LiTb5Sn3 (P63/mcm): theory against experiment

Volume. Calculations give 26.83 Å³/atom with DFT-r2SCAN. Measurements give 25.69 Å³/atom (293 K, diffraction).